## HfWN$_2$ [P$\bar{6}$m2]
PET-OMAD-S (machine-learned potential) results
bulk modulus: 291 GPa

## Pb3Ti2SnO9 [P4mm], neutral Ti vacancy (site 2 of 2), 30-atom cell
DFT (PBEsol) results
remark: doubtful: the moment doesn't fit the electron count, so bands are partly filled on this k-mesh
net spin moment of the cell: 1.216 μB
largest spin moment on one atom: 0.634 μB

## CoZn(11$\bar{2}$0) [P$\bar{6}$m2], 7.7 Å film
DFT (PBEsol) results
mean distance to the nearest neighbour: 2.375 Å
distance between the film's outermost nuclei: 6.696 Å
shortest distance between two atoms: 2.270 Å

## alpha-Bi$_2$O$_3$(010), 12.1 Å film
MACE-MPA-0 (machine-learned potential) results
surface energy: 0.31 J/m2

## LaZn$_3$PbSi [P6$_3$/mmc]
DFT (PBEsol) results
formation energy: -0.04 eV/atom

## L11 PtPd [R-3m], (11-20) surface, 8.2 Å film
DFT (PBE) results
density of states within about 0.2 eV of the Fermi level: 1.884 states/eV per atom

## Mo2S3Te [Imm2], Re substituting for Mo (next to 2 S and 4 Te), 1 in 8
optB88-vdW results
calculated widest gap near the Fermi level: 0.481 eV
calculated gap between filled and empty levels: 0.000 eV

## calcite-type GaBO$_3$, $\mathrm{Ge_{Ga}}$ center, 1 in 8
DFT (r2SCAN) results
substitution energy: 3.28 eV

## Na$_6$PBi [P$\bar{6}$m2], $\mathrm{V_{Na}}^{0}$ center (3-fold site), 24-atom cell, from the pure elements
AM05 results
remark: doubtful: it includes the strain energy of another functional's geometry
formation energy: 1.05 eV

## ordered CdSe$_{0.5}$S$_{0.5}$ [Pmn2$_1$]
DFT (PBE) results
formation energy: -0.62 eV/atom

## WZr2TiN4 [P4/mmm]
DFT (PBE) results
lattice constant a: 4.453 Å
lattice constant c: 4.456 Å
density: 8.837 g/cm³
mean distance to the nearest neighbour: 2.226 Å
mean distance from W to its 6 nearest neighbours: 2.227 Å

## ordered In$_{0.8}$Al$_{0.2}$P [Cm], $\mathrm{Ge_{P}}$ center (site 1 of 5), 1 in 15
DFT (PBE) results
remark: doubtful
net spin moment of the cell: 0.480 μB
largest spin moment on one atom: 0.032 μB

## rhombohedral Sb$_2$Se$_3$, 2D sheet, 2 layers
DFT (LDA) results
cleavage energy: 0.31 J/m2

## LuNi$_4$P$_2$(001) [P4$_2$/mnm], 5.3 Å film
DFT (PBEsol) results
surface energy: 2.17 J/m2

## HfSe$_2$(001) [P2$_1$/c], 12.9 Å film
DFT (r2SCAN) results
remark: doubtful: it includes the strain energy of another functional's geometry
surface energy: 0.71 J/m2

## CsMn$_2$P$_2$ [I4/mmm], $\mathrm{Ba_{Cs}}$ center, 1 in 5
SevenNet-0 (machine-learned potential) results
substitution energy: -1.17 eV

## hexagonal GdCl$_3$(0001), 8.1 Å film
DFT (PBEsol) results
remark: doubtful: it includes the strain energy of another functional's geometry
surface energy: 0.37 J/m2

## Co$_2$PtPdSi$_4$ [Pm], $\mathrm{V_{Co}}^{0}$ center (next to 2 Co, 2 Pt and 6 Si), 32-atom cell, from the pure elements
MACE-MPA-0 (machine-learned potential) results
formation energy: 1.71 eV

## Fe$_2$As(100) [P4/nmm], 5.4 Å film
WC results
density of states within about 0.2 eV of the Fermi level: 1.013 states/eV per atom
spin polarisation near the Fermi level: -43.04 %
largest spin moment on one atom: 2.374 μB

## CoNiAl$_2$ [P4/mmm]
DFT (PBE) results
density of states within about 0.4 eV of the Fermi level: 0.556 states/eV per atom

## Cd$_3$Zn$_3$S$_4$Se$_2$ [P3m1]
DFT (r2SCAN) results
calculated widest gap near the Fermi level: 1.569 eV
calculated gap between filled and empty levels: 1.569 eV

## 4H-SiC [P63mc], N substituting for C (site 2 of 2), under -1% of biaxial strain in the (0001) plane, 1 in 16
DFT (LDA) results
calculated widest gap near the Fermi level: 1.403 eV
calculated gap between filled and empty levels: 0.000 eV
experiment: undoped SiC (4H, P63mc): band gap = 3.3 eV (approximate)

## B$_2$NP(11$\bar{2}$0) [R3m], 7.3 Å film
DFT (PBE) results
calculated band gap: 0.23 eV

## lime (CaO)
DFT (PBEsol) results
highest zone-centre vibration of the computed cell: 385.8 cm⁻¹

## K, thin (0001)-oriented layer, about 8 Å thick
DFT (PBE) results
density of states within about 0.2 eV of the Fermi level: 0.767 states/eV per atom

## GeSi3C3Sn [P3m1], (11-20) surface, 8.5 Å film
PBEsol+D3 results
remark: doubtful: it includes the strain energy of another functional's geometry
surface energy: 1.33 J/m2

## GeSe$_2$(010) [Fdd2], 21.3 Å film
DFT (LDA) results
electron affinity: 4.59 eV

## TiAl [P$\bar{6}$m2], $\mathrm{Si_{Al}}$ center, 1 in 18
DFT (r2SCAN) results
substitution energy: -0.41 eV

## K$_2$AlF$_5$ [P4/mmm]
DFT (PBEsol) results
calculated widest gap near the Fermi level: 6.565 eV
calculated gap between filled and empty levels: 6.565 eV

## beta′-MgAg
PET-MAD-S 1.6 (machine-learned potential) results
volume: 18.0 Å³/atom
experiment: volume = 17.64 Å³/atom (diffraction)

## α-SnSe [Pnma], sheet, 1 layer
rVV10 results
cleavage energy: 0.52 J/m2

## ZnSiN2 [P3m1], In substituting for Si, under -0.75% of biaxial strain in the (0001) plane (on the ordered crystal's own axes), 25% In
DFT (r2SCAN) results
calculated widest gap near the Fermi level: 1.365 eV
calculated gap between filled and empty levels: 0.000 eV